First-principles data

r2SCAN gives Os5Ti4Ge (space group P21/m) a G of 147 GPa and a tensile modulus of 374 GPa.
r2SCAN gives HfGeO4 (hafnium germanate) (space group I41/a) a computed E_g of 4.9 eV.
r2SCAN predicts that Ba2C7O (space group C2/m) has a B_0 of 90 GPa.
HSE06 gives AgRbGeF6 (space group P63mc) a net magnetic moment μ of 0.0 Bohr magnetons per atom.
r²SCAN+rVV10 predicts that ZnNH2F (space group Pmm2) has an enthalpy of formation of -1.1 eV atom⁻¹.
r2SCAN predicts that a (011)-oriented CuPS surface (space group Pnma) has a workfunction of 5.3 eV.
r2SCAN predicts that Co5BeGa4 (space group P4/mmm) has an enthalpy of formation of -0.2 eV atom⁻¹.
r²SCAN+U gives Ti20V3O48 (space group Cm) a net magnetic moment μ of 0.0 Bohr magnetons per atom.
r²SCAN+U+rVV10 gives CrLiF6 (space group R-3) a V/N of 11 Å³ per atom.
learned potential, on a structure that it relaxed and DFT didn't gives a (011)-oriented orthorhombic nickel monogermanide surface (space group Pnma) a CO adsorption energy E_ads by machine-learned force field (MLFF-optimised geometry, not re-optimised with DFT) of -0.78 eV.
r²SCAN+U gives Ba2CoO4 (space group P21/c) a V/N of 17 Å³ per atom. Experiment gives it a volume of 16.64 Å³/atom (293 K, diffraction).
r2SCAN gives Al2ZnRh (space group I4/mmm) a density of 6.67 g cm⁻³, a cohesive energy per atom of 4.07 eV atom⁻¹ and an electronic DOS g(E_F) of 0.215 per eV per atom.
r²SCAN+rVV10 gives Al2SnS4 (space group Fddd) a net magnetic moment μ of 0.0 Bohr magnetons per atom.
r2SCAN gives Nb4Ra2O7 (space group I4/mmm) a V/N of 15 Å³ per atom.
PET-MAD, on structures that it relaxed and DFT didn't gives the (100) face of SnO2 (tin(IV) oxide) (space group Pbcn) (remark: on (100), nearest to O and Sn) a dissociative adsorption barrier of gas-phase H2 (MLIP, on MLIP-relaxed structures) of 0.14 eV, a dissociation barrier of adsorbed H2 (MLIP, on MLIP-relaxed structures) of 0.26 eV and a MLIP transition-state energy for H2 dissociation on MLIP-relaxed structures of 0.14 eV.
r2SCAN predicts that PdRe4Ta2Ti3 (space group P4/mmm) has a G of 108 GPa and a tensile modulus of 281 GPa.
HSE06 predicts that AlIn4As5 (space group C2) has a net magnetic moment μ of 0.0 Bohr magnetons per atom.
r2SCAN predicts that Pt9TmSb2 (space group P-3m1) has a G of 39 GPa and a tensile modulus of 109 GPa.
r2SCAN predicts that Ga2GeO5 (space group C2/c) has a density of 6.20 g cm⁻³, a formation energy with respect to competing phases of 27 meV/atom and a cohesive energy per atom of 4.89 eV atom⁻¹. In the lab, Ga2GeO5 (Pnnm) shows a density of 4.98 g/cm³.
r2SCAN gives the (0001) surface of Ni2GaSb2 (space group P-3m1) (no spin) an E_surf of 0.1 J m⁻².
r2SCAN predicts that NdBO3 (neodymium borate) (space group Pnma) has a low-frequency dielectric constant of 14. As measured, NdBO3 (Pnma) has a static permittivity of 11 (ceramic, at microwave frequency).
HSE06 predicts that Co16Ag3Li13C64O64 (space group R3m) has a computed energy gap including spin-orbit interaction of 3.08 eV.
r2SCAN gives Nb4KSi8N16 (space group P-6m2) a V/N of 13 Å³ per atom.
r2SCAN gives Al4Ga2Mg2O11 (space group C2/m) a V/N of 9 Å³ per atom.